The (10-10) face of trigonal Cd6SSe5 [P31m, trigonal] (thickness t = 12.8 Å) was studied in HSE12s, where its electron affinity equals 4.18 eV.

Within PET-MAD-S 1.6 (machine-learned potential), the point defect Ge_Ga in tetragonal La-Rh-Pd-Ga compound LaRhPdGa2 [I-4m2, tetragonal] (substitution level 1/10) (remark: doubtful: it relaxed to a cell whose proportions differ from the given one's by over 8%) is found to have a substitution energy of -0.09 eV.

Within r2SCAN+SOC, the (110) surface of Sc5As4S [I4/m] (12.0 Å film) (remark: doubtful: it includes the strain energy of another functional's geometry) is found to have a surface energy of 1.20 J/m².

tetragonal ordered FeS0.5Te0.25Se0.25 [P4mm, tetragonal] was studied in rev-vdW-DF2, where its density of states within about 0.4 eV of the Fermi level equals 0.795 states/eV per atom and its energy of mixing from Fe2SSe and Fe2STe in the P4mm structure equals 0.462 meV/atom.

Within MS-PBEl, the point defect As_S (next to 1 Cu, 1 Hf and 2 Sc) in orthorhombic ScCuHfS4 (scandium copper hafnium sulfide) [Imma, orthorhombic] (substitution level 1/16) (remark: doubtful: it includes the strain energy of another functional's geometry) is found to have a substitution energy of 2.58 eV.

Within PBEsol+DMFT, triclinic ordered Mo0.5W0.5InO4 [P-1, triclinic] is found to have a largest lasting moment of a d shell in the paramagnet of 1.705 μB and a largest instantaneous moment of a d shell of 2.118 μB.

A two-dimensional (2D) nanosheet of monoclinic ordered Hf0.6Zr0.4SSe [Cm, monoclinic] (1L) was studied in r2SCAN+rVV10, where its calculated band gap equals 1.02 eV.

Within HSE06, rhombohedral Hf2InC (hafnium indium carbide) [R3m, rhombohedral] is found to have a calculated band gap of 0.00 eV. When Hf2InC (211 MAX phase, P63/mmc) is measured, the band gap is 0 eV (a metal, no gap).

Within r2SCAN, monoclinic La2ZnRhO6 (lanthanum zinc rhodium oxide) [P2_1/c, monoclinic] is found to have a volume of 12.5 Å³ per atom. As measured, it has a volume of 12.50 Å³/atom (diffraction).

A sheet of Ag2CdP2S6 was studied in HSE06, where its lattice constant a equals 6.431 Å and its height between the outermost atoms equals 3.522 Å.

Within LDA (VWN), cubic GeTe [Fm-3m, cubic] is found to have a calculated band gap of 0.31 eV. In experiments on GeTe (amorphous), the optical gap is 0.7 eV (amorphous).

monoclinic Y2Nb2C3 (yttrium niobium carbide) [C2/m, monoclinic] was studied in MACE-MPA-0 (machine-learned potential), where its volume equals 15.8 Å³ per atom.

Within PBEsol, the (11-20) face of trigonal ordered W0.5Mo0.5AlN2 [P3m1, trigonal] (thickness t = 4.5 Å) is found to have a surface energy of 1.87 J/m².

tetragonal Pb3CdSSe3 [P4mm, tetragonal] was studied in HSE06, where its volume equals 27.2 Å³ per atom.

Mg4Ag6InHg [P2/m] was studied in HSE06, where its volume equals 18.7 Å³ per atom.

orthorhombic ordered In0.4Ga0.6As0.2Sb0.8 [Imm2, orthorhombic] was studied in PBEsol (remark: without LO-TO splitting), where its highest zone-center phonon equals 222 cm⁻¹.

Within vdW-DF-cx, the point defect Te_Zn in ZnO (zinc oxide) (25% Te-doped) is found to have a calculated gap between filled and empty levels of 0.000 eV.

Within r2SCAN+rVV10, monoclinic Ga2TeS4 [C2/m, monoclinic] is found to have a calculated band gap of 1.56 eV.

The (11-20) face of trigonal Sc-Zn-Ga compound Sc3Zn2Ga [P-3m1, trigonal] (thickness t = 9.3 Å) was studied in BEEF-vdW, where its work function equals 4.00 eV.

Within r2SCAN+D3(BJ), tetragonal Sc-Zr-In compound ScZr4In5 [P4/mmm, tetragonal] is found to have a calculated band gap of 0.00 eV.

Within r2SCAN, trigonal ordered Mg0.25Zn0.75Se0.75Te0.25 [P3m1, trigonal] is found to have an electron effective mass of 0.15 electron masses.

rhombohedral ZnRhF6 (zinc rhodium fluoride) [R-3, rhombohedral] was studied in PBEsol, where its magnetic moment equals 0.12 μB per atom.

The point defect As_Bi in tetragonal Na-Mn-Bi compound NaMnBi [P4/nmm, tetragonal] (substitution level 1/8) was studied in MS-B86bl (remark: doubtful: it includes the strain energy of another functional's geometry), where its substitution energy equals -0.78 eV.

Within rVV10, the point defect Cl_Te in trigonal Hf3S3Se2Te [P3m1, trigonal] (substitution level 1/4) is found to have a substitution energy of -1.45 eV.

The (100) face of tetragonal Zr-Ta-Ru compound ZrTaRu [I4mm, tetragonal] (thickness t = 11.1 Å) was studied in PBEsol, where its surface energy equals 2.81 J/m².

The (010) face of monoclinic Rb2SrSn2Se4 (rubidium strontium tin selenide) [C2/m, monoclinic] (thickness t = 8.4 Å) was studied in rev-vdW-DF2, where its calculated smallest direct gap equals 1.222 eV.

Within LDA, cubic NaBaCoH6 (sodium barium cobalt hydride) [F-43m, cubic] is found to have a calculated widest gap near the Fermi level of 1.797 eV and a calculated gap between filled and empty levels of 1.797 eV.

Within r2SCAN, the point defect Sn_Ni in awaruite (Ni3Fe) (substitution level 1/24) is found to have a lattice constant a of 3.547 Å, a mean distance from the doped site to its 12 nearest neighbours of 2.595 Å and a change in volume per atom of 2.880 %.

The (100) face of tetragonal Nb-Ru compound NbRu3 [I4/mmm, tetragonal] (thickness t = 7.7 Å) was studied in HSE06, where its density of states within about 0.2 eV of the Fermi level equals 0.745 states/eV per atom.

Within LDA, the (110) face of cubic Sc-Pd-Ga compound ScPd2Ga [Fm-3m, cubic] (thickness t = 20.0 Å) is found to have a work function of 4.26 eV.

orthorhombic Pb2Ge5Se5Te2 [Imm2, orthorhombic] was studied in vdW-DF-C09 (remark: doubtful: it includes the strain energy of another functional's geometry), where its formation energy equals -0.28 eV per atom.

Within r2SCAN+D3(BJ), the point defect Li_i⁰ in triclinic InGa3Al2As6 (indium gallium aluminum arsenide) [P1, triclinic] (cell size N_atoms = 36) is found to have a calculated widest gap near the Fermi level of 1.406 eV and a calculated gap between filled and empty levels of 0.000 eV.